{"compound": "RbKNb2O6", "space_group": "R3m", "method": "PBEsol", "shear modulus (Hill average) [GPa]": 38.98, "Young's modulus (Hill average) [GPa]": 105.3, "elastic constant C11 [GPa]": 222.6, "elastic constant C12 [GPa]": 82.68, "elastic constant C13 [GPa]": 55.84}
{"compound": "tetragonal yttrium disilicide", "method": "PBEsol+U", "volume [Å³/atom]": 18.7, "experiment": "YSi2 (P6/mmm): volume = 17.71 Å³/atom (diffraction)"}
{"compound": "BaCrF6", "space_group": "R-3m", "system": "external pressure of 8 GPa", "method": "r2SCAN", "magnetic moment [μB/atom]": 0.25}
{"compound": "4H-SnS2", "space_group": "P63mc", "system": "+4.5% biaxial strain in the (0001) plane", "method": "r²SCAN+D3(BJ)", "lattice constant a [Å]": 3.823, "lattice constant c [Å]": 11.46, "density [g/cm³]": 4.184, "mean distance to the nearest neighbour [Å]": 2.615, "shortest distance from S to its first shell of neighbours [Å]": 2.614, "longest distance from S to its first shell of neighbours [Å]": 2.616, "experiment": "unstrained SnS2 (4-layer polytype, P63mc): a = 3.647, c = 11.811 Å; unstrained SnS2 (hexagonal, P-3m1): density = 4.5 g/cm³"}
{"compound": "K2AlO2F", "space_group": "P-3m1", "method": "HSE06", "remark": "without LO-TO splitting", "highest zone-center phonon [cm-1]": 679}
{"compound": "BaZnTiSe4", "space_group": "P4/nbm", "method": "r2SCAN", "electron effective mass [m_e]": 1.23}
{"compound": "HfTi2GeO8", "space_group": "Cmm2", "method": "PBEsol", "lowest optical phonon at the zone centre (negative if imaginary) [cm⁻¹]": -109.9, "mean electronic relative permittivity": 6.213, "long-wavelength refractive index (mean over directions)": 2.493}
{"compound": "LiIrS2", "space_group": "P-3m1", "method": "r2SCAN", "static dielectric constant": 14.6}
{"compound": "BaSrCa2Sb2O", "space_group": "I4mm", "method": "MS2", "formation energy [eV/atom]": -1.73}
{"compound": "NaLiHg2I6", "space_group": "Cm", "method": "PET-MAD-S 1.6 (machine-learned potential)", "volume [Å³/atom]": 38.0}
{"compound": "SrCd2H6", "space_group": "P-31m", "method": "PBEsol", "elastic Debye temperature [K]": 207.8}
{"compound": "CuIrGeS4", "space_group": "Imma", "method": "r2SCAN", "volume [Å³/atom]": 17.4}
{"compound": "RbKNaP", "space_group": "P63mc", "method": "MS-PBEl", "hole mass (harmonic mean over directions) [m_e]": 1.120}
{"compound": "NaAuH2", "space_group": "R-3m", "method": "PET-MAD-S 1.6 (machine-learned potential)", "formation energy [eV/atom]": -0.20}
{"compound": "KInS", "space_group": "P21/m", "system": "+3% equibiaxial strain in (001)", "method": "r²SCAN+SOC", "energy relative to the unstrained cell [meV/atom]": 3.959, "mean in-plane stress, positive in tension [GPa]": 0.676}
{"compound": "HgAl2Te4", "space_group": "I-4", "method": "PET-OMAD-S (machine-learned potential)", "remark": "without LO-TO splitting", "highest zone-center phonon [cm-1]": 331}
{"compound": "chalcopyrite cadmium silicon phosphide", "method": "HSE06", "formation energy [eV/atom]": -0.28, "experiment": "formation enthalpy = -108.8 kJ/mol"}
{"compound": "Pb3CdSSe3", "space_group": "Imm2", "system": "+1% biaxial strain in (001), no Poisson relaxation", "method": "HSE06", "calculated band gap [eV]": 1.42}
{"compound": "Sn2PbSiO8", "space_group": "Imm2", "method": "r2SCAN", "lowest optical phonon at the zone centre (negative if imaginary) [cm⁻¹]": 75.05, "mean lattice thermal conductivity at 300 K [W/(m K)]": 10.34, "mean lattice thermal conductivity at 300 K with a single isotope of each element [W/(m K)]": 10.46}
{"compound": "LaCu2InO4", "space_group": "P-3m1", "system": "+3% equibiaxial strain in (0001)", "method": "SevenNet-0 (machine-learned potential)", "lowest optical phonon at the zone centre (negative if imaginary) [cm⁻¹]": 28.93}
{"compound": "BaCu2In", "space_group": "R-3m", "method": "r²SCAN+rVV10", "volume [Å³/atom]": 24.7}
{"compound": "aluminum", "space_group": "R-3m", "method": "SG4", "density of states within about 0.4 eV of the Fermi level [states/eV per atom]": 0.390, "highest zone-centre vibration of the computed cell [cm⁻¹]": 282.2}
{"compound": "Rh7Ga", "space_group": "Fm-3m", "system": "+2.4% uniaxial strain along [001], other dimensions held", "method": "PET-MAD-S 1.6 (machine-learned potential)", "remark": "without LO-TO splitting", "highest zone-center phonon [cm-1]": 253}
{"compound": "Ba4CuAu", "space_group": "P2/m", "method": "PET-MAD-S 1.6 (machine-learned potential)", "highest zone-centre vibration of the computed cell [cm⁻¹]": 104.0, "energy of mixing from Ba2Cu and Ba2Au in the I4/mmm structure [meV/atom]": -3.527}
{"compound": "Lu2Si2O7", "space_group": "C2/m", "method": "HSE06", "calculated band gap [eV]": 6.52, "experiment": "optical gap = 7.15 eV (10 K, exciton peak in synchrotron VUV luminescence excitation)"}
{"compound": "Ga3PAsSb", "space_group": "C222", "method": "HSE06", "calculated band gap [eV]": 0.97}
{"compound": "In3Al4SbAs6", "space_group": "Cm", "method": "SevenNet-l3i5 (machine-learned potential)", "volume [Å³/atom]": 27.0}
{"compound": "CsCoS2", "space_group": "Immm", "method": "r²SCAN-L", "density of states within about 0.2 eV of the Fermi level [states/eV per atom]": 0.612, "spin polarisation near the Fermi level [%]": 41.67, "largest spin moment on one atom [μB]": 2.240}
{"compound": "Mg2Cd2Zn2Te5Se", "space_group": "C2", "method": "r2SCAN", "electron effective mass [m_e]": 0.14}
{"compound": "HInO2", "space_group": "R3m", "method": "HSE06", "calculated band gap [eV]": 3.86, "experiment": "HInO2 (phase not stated): band gap = 3.7 eV"}
{"compound": "FrCsAt2", "space_group": "P4/mmm", "system": "+1.6% biaxial strain in (001), no Poisson relaxation", "method": "optB86b-vdW", "energy relative to the unstrained cell [meV/atom]": 2.282, "mean in-plane stress, positive in tension [GPa]": 0.448}
{"compound": "silver aluminate", "space_group": "P63/mmc", "system": "uniaxial strain ε = +3% along [0001]", "method": "PBEsol", "volume [Å³/atom]": 11.2, "experiment": "unstrained AgAlO2 (P63/mmc): volume = 11.09 Å³/atom (diffraction)"}